Crystal & Space group & System & Theory & Remark & Atomic volume [Å3/atom] & experimental value \\
\hline
ordered Si₀.₅Ge₀.₅ & P6₃/mmc & - & r2SCAN meta-GGA & - & 18 & - \\
Y₃ScO₆ & R3 & +1% equibiaxial strain in (10-10) & DFT (PBEsol) & - & 14 & - \\
NiSb2 & Pnnm & +2.4% biaxial strain in the (001) plane & MACE-MPA-0 (machine-learned potential) & - & 22 & unstrained NiSb2 (Pnnm): volume = 19.00 Å³/atom (diffraction) \\
KHgSb & P63/mmc & - & PBE+D3(BJ) & doubtful: it relaxed to a cell whose proportions differ from the given one's by over 8% & 31 & - \\
CrTiCN & Cm & +2% biaxial strain in the (001) plane & MACE-MPA-0 (machine-learned potential) & - & 9 & - \\
6H-carborundum & - & - & SevenNet-l3i5 (machine-learned potential) & - & 10 & volume = 10.36 Å³/atom (6-layer polytype, diffraction) \\
W2TeO9 & Cmmm & - & PET-OMAD-S (machine-learned potential) & - & 15 & - \\
rock salt stannous sulfide & - & - & revTPSS & - & 24 & volume = 24.39 Å³/atom (diffraction) \\
Pt₂Ge & P6₃/mmc & - & DFT (PBE) & - & 16 & - \\
BaLaBiCl₈ & C2 & - & DFT (PBEsol) & - & 26 & - \\
TaRuPtCo & Pmmm & pressure: 7.5 GPa & vdW-DF-cx & - & 14 & - \\
MnPdPtCo & P4mm & - & MACE-MPA-0 (machine-learned potential) & doubtful: it relaxed to a cell whose proportions differ from the given one's by over 8% & 14 & - \\
Nb₅CN₄ & R-3m & pressure: 20 GPa & r2SCAN+D3(BJ) & - & 10 & - \\
WMo & Ama2 & -0.8% biaxial strain in the (010) plane & DFT (PBEsol) & - & 16 & - \\
Hf₅ZrN₆ & P2/m & - & DFT (PBEsol) & - & 11 & - \\
Sb4SeTe5 & R-3m & -0.75% biaxial strain in the (001) plane & DFT-LDA & - & 30 & - \\
BaCuTeF & P4/nmm & - & DFT-LDA & - & 21 & - \\
W₂Mn₃Si & P6₃/mmc & - & MACE-MPA-0 (machine-learned potential) & - & 12 & - \\
In₃GaTe₂Se₂ & P3m1 & - & PBE+D3(BJ) & - & 31 & - \\
α-quartz silicon(IV) oxide & - & +1.6% equibiaxial strain in (0001) & Vashishta (force field) & - & 13 & unstrained SiO2 (P3221): volume = 12.56 Å³/atom (diffraction) \\
La2O3 & P6/mmm & -1% biaxial strain in the (0001) plane & r2SCAN meta-GGA & - & 22 & unstrained La2O3 (Ia-3): volume = 18.62 Å³/atom (diffraction) \\
PtPdGeSi & Pmc2₁ & uniaxial [001] strain of +1.6% & DFT (PBEsol) & - & 15 & - \\
Ga₄PbSi & R3m & - & MACE-MPA-0 (machine-learned potential) & - & 22 & - \\
FeAl₂F₉ & P-3m1 & +2% equibiaxial strain in (0001) & DFT (PBE) & - & 13 & - \\
ordered In₀.₇₅Al₀.₂₅N & R3m & - & DFT (PBEsol) & - & 14 & - \\
L10 CoPt & P4/mmm & NM calculation & DFT (PBE) & - & 13 & CoPt (P4/mmm): volume = 13.34 Å³/atom (diffraction) \\
TiPd & Pmma & pressure: 9 GPa & EAM (force field) & - & 16 & TiPd (Pm-3m) at ambient pressure: volume = 16.08 Å³/atom (diffraction) \\
B₅P₃Sb₂ & R3m & - & r2SCAN meta-GGA & - & 14 & - \\
tetragonal CrB & I41/amd & - & DFT (PBE) & - & 8 & CrB (Cmcm): volume = 8.55 Å³/atom (diffraction) \\
VTa₂NbC₄ & Pmm2 & uniaxial [100] strain of -2.25% & DFT (PBEsol) & - & 10 & - \\
TaMoS₂Te₂ & P-6m2 & - & PBE+D3(BJ) & - & 21 & - \\
Sr₃Nb₂S₇ & C2/m & - & r2SCAN meta-GGA & - & 24 & - \\